Computed values

- sodium lithium sulfide Na3LiS4 (#156), -1% biaxial strain parallel to (0001): DFT-PBEsol cell length a 4.301 Å, unit-cell parameter c 19.99 Å, theoretical density 2.117 g cm⁻³, average nearest-neighbour interatomic distance 2.474 Å, minimum first-shell distance around Na 2.709 Å, maximum first-shell Na–neighbour separation r_max 2.890 Å
- tantalum chromium nitride TaCrN2 (#156): PET-OMat-S (machine-learned potential) lowest zone-centre optic mode frequency (negative when imaginary) 114.4 cm^-1
- lithium silver selenide LiAgSe (#129): MACE-MPA-0 (machine-learned potential) volume 18.5 Å³ per atom
- scandium lead niobium oxide ScPb2NbO6 (#25), -2% biaxial strain parallel to (010): DFT-PBE (remark: doubtful) me* 0.77 m_0
- B1 silicon carbide: PET-OMat-S (machine-learned potential) energy difference ΔE with respect to the Pmma phase 315.8 meV atom⁻¹
- Cu2AsBr (#156), uniaxial strain ∥ [11-20]: +3%: DFT-PBE volume 21.3 Å³ per atom
- zinc-blende InSb (F-43m): optB88-vdW volume 36.8 Å³ per atom; vs experimental value: volume 33.85 Å³/atom (diffraction)
- titanium ruthenium oxide TiRu3O8 (#10): DFT-PBEsol (remark: without LO-TO splitting) ω_max(Γ) 743 cm^-1
- TaWN2 (P3m1), +1% uniaxial strain along [0001]: DFT (r2SCAN) mean strain normal to the load axis -0.493 %
- 15R-zinc(II) sulfide (#160), under 6 GPa pressure: PET-OMat-S+D3(BJ) (machine-learned potential) volume 18.2 Å³ per atom; vs experimental value: ZnS (15-layer polytype, R3m) at ambient pressure: volume 19.85 Å³/atom (diffraction)
- InBAs2 (P3m1): DFT-PBE formation energy per atom 0.28 eV/atom
- tin silicide SnSi3 (#42): B3LYP calculated band gap 1.21 eV
- GeBi2Te4, 2D slab, in-plane strain: +1.5%, biaxial: DFT (r2SCAN) (remark: doubtful) VBM depth below vacuum 5.54 eV
- K3Cl2Br (#187), P-6m2-ordered, unlike-pair fraction 25%: DFT-PBE E − E(P-6m2 order, 38% unlike pairs) -1.578 meV atom⁻¹
- calcium strontium titanium oxide CaSrTi2O6 (#25): mBJ calculated lowest direct band-gap energy E_dir 3.245 eV
- MnNi2Zn (Pmmm), +4.5% shear strain between [010] and [100]: DFT-PBE density of states N(E) averaged over approximately EF ± 0.2 eV 0.443 states/eV per atom, average electron speed at the Fermi level 4.510 10⁵ m/s, near-EF spin polarization 4.41 %, largest local magnetic moment (spin contribution) 3.308 μ_B, E_strain 8.973 meV atom⁻¹, shear stress 5.277 GPa